Calculated properties

When BaCaZn2 (Pmc21) is calculated with r²SCAN, the calculated band gap is 0.00 eV.
We ran HSE on Li₃La₃Bi₄ (I4̄3d, #220) and found that its calculated band gap is 0.60 eV.
We ran HSE on TlAuTe₂ (P4/mbm, #127) and found that its calculated band gap is 0.23 eV.
When TlBSe₃ (Cc, #9) is calculated with HSEsol, the calculated band gap is 1.54 eV.
When gallium monoselenide (GaSe) (C2/m, #12) is calculated with HSE06+D3, the calculated band gap is 2.08 eV. In the lab, GaSe (layered) shows a band gap of 2.05 eV.
When LiBePO4 (R3) is calculated with GW (G₀W₀@r2SCAN), the calculated band gap is 10.02 eV.
We ran HSE on BaAlSbO (P63mc) and found that its calculated band gap is 2.12 eV.
We ran r²SCAN on VCrReMn (P4/nmm, #129) and found that its calculated band gap is 0.00 eV.
When NaLi₅F₆ (P3̄m1, #164) is calculated with HSE, the calculated band gap is 10.02 eV.
When LuAl(BO₃)₂ (R3̄, #148) is calculated with GW (G₀W₀@r2SCAN), the calculated band gap is 9.13 eV.
When NaZnP (P4/nmm, #129) is calculated with DD-RSH-CAM with spin-orbit coupling, the calculated band gap is 2.14 eV.
We ran r²SCAN on LaCuSbF (P4/nmm, #129) and found that its calculated band gap is 0.00 eV.
We ran r2SCAN+rVV10 on Hf₂NS₂ (P3̄m1, #164) and found that its calculated band gap is 0.00 eV.
When CsPdO₂ (Cmcm, #63) is calculated with r²SCAN, the calculated band gap is 0.00 eV.
When LuAcS₃ (Cmcm, #63) is calculated with HSE, the calculated band gap is 1.71 eV.
When Na₂CdO₂ (Pna2₁, #33) is calculated with an optimally tuned hybrid with spin-orbit coupling, the calculated band gap is 2.54 eV.
We ran HSE on Mg₃NF₃ (Pm3̄m, #221) and found that its calculated band gap is 5.41 eV.
When BaSiOTeSe (P2₁2₁2₁, #19) is calculated with HSE06+D3, the calculated band gap is 2.94 eV.
We ran HSE on Rb₂ScSbSe₄ (P2/m, #10) and found that its calculated band gap is 1.81 eV.
We ran GGA-PBE on lutetium orthotantalate (LuTaO₄) (P2₁, #4) and found that its calculated band gap is 3.29 eV.
When Rh₂IrZn₅ (Pnma, #62) is calculated with r2SCAN+rVV10, the calculated band gap is 0.00 eV.
When LiZnIn₂P₃ (I4̄m2, #119) is calculated with DD-r2SCANH with spin-orbit coupling, the calculated band gap is 1.68 eV.
We ran evGW0 on thallium(III) oxide fluoride (TlOF) (Imm2, #44) and found that its calculated band gap is 0.60 eV.
We ran r²SCAN on NaLuO₂ (R3̄m, #166) and found that its calculated band gap is 4.46 eV.
When Lu2O2S (P-3m1) is calculated with HSE, the calculated band gap is 4.14 eV. In experiments on it, the band gap is 4.48 eV (powder, diffuse reflectance).
We ran r²SCAN on Na₃RuO₄ (P2/c, #13) and found that its calculated band gap is 1.53 eV.
When LiCuGaSe₃ (Cc, #9) is calculated with r²SCAN, the calculated band gap is 0.00 eV.
When CaTm₂Se₄ (P2/m, #10) is calculated with HSE (remark: 4f levels left out), the calculated band gap is 1.89 eV.
When Rb₂Pt₃Se₄ (Fddd, #70) is calculated with HSE, the calculated band gap is 2.16 eV.
We ran HSE on alpha-nitrate of potash and found that its calculated band gap is 5.00 eV.
When LiFeF₄ (I4₁md, #109) is calculated with PBE0, the calculated band gap is 5.99 eV.
When Li₄NiCuN₂ (P6/mmm, #191) is calculated with r²SCAN, the calculated band gap is 0.00 eV.